Simulation summary

## 2H-GaP, Re at the Ga position, 5.56% Re doping
HSE06 results
calculated widest gap near the Fermi level: 0.995 eV
calculated gap between filled and empty levels: 0.995 eV
observed: GaP (P63mc): band gap 2.19 eV (nanostructure, film, 10 K, photoluminescence excitation)

## MgHg2Zn2Te5 [I-4m2], Al substituting for Mg, 1 in 5
r2SCAN results
calculated widest gap near the Fermi level: 0.634 eV
calculated gap between filled and empty levels: 0.000 eV

## galena (PbS) [Fm-3m], Mg substituting for Pb, 6.25% Mg
TPSS results
calculated widest gap near the Fermi level: 0.425 eV
calculated gap between filled and empty levels: 0.425 eV
observed: undoped PbS (galena, Fm-3m): band gap 0.4 eV

## tetragonal Cd16PS11Te4 [I-4m2, no. 119]
PBEsol results
calculated widest gap near the Fermi level: 0.565 eV
calculated gap between filled and empty levels: 0.000 eV

## tetragonal NiTaO4 [I41md, no. 109], neutral H interstitial defect, 36-atom host supercell
HSE06 results
calculated widest gap near the Fermi level: 0.943 eV
net spin moment of the cell: 7 μB
largest spin moment on one atom: 1.583 μB

## monoclinic Hf2TiGeO8 [P2/m, no. 10], neutral F interstitial defect, 24-atom host supercell
HSE06 results
calculated widest gap near the Fermi level: 2.045 eV
calculated gap between filled and empty levels: 1.352 eV
net spin moment of the cell: 1 μB
largest spin moment on one atom: 0.339 μB

## tetradymite-type Sb2SeTe2 [R-3m], As substituting for Sb, 12.5% As
TPSSh results
remark: doubtful: differences from other cells or methods may come from unequal k-meshes, smearings or other settings
calculated widest gap near the Fermi level: 0.416 eV
calculated gap between filled and empty levels: 0.416 eV
observed: undoped Sb2SeTe2 (R-3m): band gap 0.34 eV (296 K, optical transmission)

## ZnV2O6 [C2], Te substituting for V, 1 in 8
PBEsol0 results
calculated widest gap near the Fermi level: 2.284 eV
calculated gap between filled and empty levels: 1.663 eV
net spin moment of the cell: 1 μB
largest spin moment on one atom: 0.192 μB
observed: undoped ZnV2O6 (C2/m): band gap 2.09 eV (powder, diffuse reflectance)

## tetragonal Cu2ZnSnSe4 [I-42m, no. 121], In at the Cu position, on 1 of 10 sublattice sites
HSE06 results
remark: doubtful
calculated widest gap near the Fermi level: 0.351 eV
observed: undoped Cu2ZnSnSe4 (kesterite, I-4): band gap 1.05 eV (300 K, direct)

## La2Zr2O7 pyrochlore, S at the O position (next to 4 La), on 1 of 28 sublattice sites
HSE06 results
calculated widest gap near the Fermi level: 5.499 eV
calculated gap between filled and empty levels: 5.499 eV

## monoclinic NaLa2TlTe4 [P2/m, no. 10], neutral Tl vacancy, 32-atom host supercell
r2SCAN results
calculated widest gap near the Fermi level: 1.616 eV
calculated gap between filled and empty levels: 0.000 eV

## triclinic Hg2Mo2O7 [P-1, no. 2]
HSE06 results
calculated widest gap near the Fermi level: 3.404 eV
calculated gap between filled and empty levels: 3.404 eV

## monoclinic ZrSe3 [P21/m, no. 11], Pt at the Zr position, 25% Pt doping
DD-RSH-CAM results
calculated widest gap near the Fermi level: 0.478 eV
calculated gap between filled and empty levels: 0.478 eV
observed: undoped ZrSe3 (ZrSe3 type, P21/m): optical gap 1.25 eV

## cubic NbIrCuAl [F-43m, no. 216], Ge at the Al position, on 1 of 8 sublattice sites
HSE06 results
calculated widest gap near the Fermi level: 0.496 eV
calculated gap between filled and empty levels: 0.000 eV

## monoclinic Zn7S6Se [Cm, no. 8]
r2SCAN+SOC results
calculated widest gap near the Fermi level: 2.450 eV
calculated gap between filled and empty levels: 2.450 eV

## orthorhombic BiInS3 [Pnma, no. 62], Cd at the Bi position, on 1 of 8 sublattice sites
PBEsol results
calculated widest gap near the Fermi level: 1.535 eV
calculated gap between filled and empty levels: 0.000 eV
observed: BiInS3 (Pnma): band gap 1.3 eV (film, 500 nm, optical absorption)